tetragonal BaNb₂O₆ in #123
functional: MACE-MPA-0 (machine-learned potential)
E_form: -2.87 eV atom⁻¹

tetragonal CaWO₄ in #88, shear strain of +2.25% between the [001] and [110] directions
functional: PBEsol
remark: without LO-TO splitting
highest optical phonon frequency at Γ: 906 cm-1
expt.: unstrained CaWO4 (I41/a): highest zone-centre phonon 911 cm⁻¹ (room-temperature Raman scattering)

TiSiO4 in I-4
functional: rigid-ion Morse (force field)
remark: without LO-TO splitting
highest optical phonon frequency at Γ: 1057 cm-1

orthorhombic KSe in #64
functional: PBEsol
cell volume per atom: 33.5 Å³ per atom

orthorhombic ordered Ge₀.₁₂₅Si₀.₈₇₅ in #35, at the lattice parameters of SnSi₇
functional: SCAN+rVV10
theoretical band-gap energy: 0.23 eV

orthorhombic RaAu₂Br₆ in #71, at the lattice parameters of RaAu₂Cl₆
functional: PET-MAD-S 1.6 (machine-learned potential)
remark: without LO-TO splitting
highest optical phonon frequency at Γ: 270 cm-1

VPt in Pm-3m
functional: RPA@PBEsol
remark: doubtful: it includes the strain energy of another functional's geometry
E_form: -0.29 eV atom⁻¹

cubic IrAgCuGa in #216, at the lattice parameters of IrPdCuGa
functional: optB88-vdW
average DOS within approximately ±0.2 eV of the Fermi level: 0.357 states/eV per atom
mean Fermi speed: 7.647 10⁵ m/s

Rh3Si2 in C2/m
functional: HSE06
cell volume per atom: 13.6 Å³ per atom

tetragonal V₅Pd in #123
functional: r2SCAN
elastic stiffness coefficient c33: 294.4 GPa
elastic stiffness coefficient c44: 13.87 GPa
Poisson's ratio from the Hill-averaged bulk and shear moduli: 0.419
longitudinal sound velocity vl (polycrystalline): 5.740 km/s
shear sound speed (polycrystalline): 2.143 km/s
θD from elastic constants: 304.1 K

monoclinic NaLiCd₃O₄ in #8
functional: LDA
me*: 0.17 m0

TaW4Mo in Cmm2
functional: WC
average DOS within approximately ±0.2 eV of the Fermi level: 0.427 states/eV per atom

orthorhombic TiRuAl₄ in #38
functional: PBEsol
longitudinal sound velocity vl (polycrystalline): 7.056 km/s
shear sound speed (polycrystalline): 4.078 km/s
θD from elastic constants: 549.5 K

hexagonal Y₃RhIn₂Al₃ in #189
functional: SevenNet-l3i5 (machine-learned potential)
lowest q = 0 optical phonon frequency ν_opt (minus sign if imaginary): 79.90 cm-1

rhombohedral AlGeS in #166
functional: rev-vdW-DF2
crystallographic density Dx: 3.258 g/cm³
average nearest-neighbour interatomic distance: 2.377 Å
a: 3.775 Å
unit-cell edge length c: 32.63 Å
average distance from the S site to its 3 nearest neighbors: 2.376 Å

Sr2Au in Pnnm, +1.2% biaxial strain in the (010) plane
functional: PBEsol
cell volume per atom: 40.2 Å³ per atom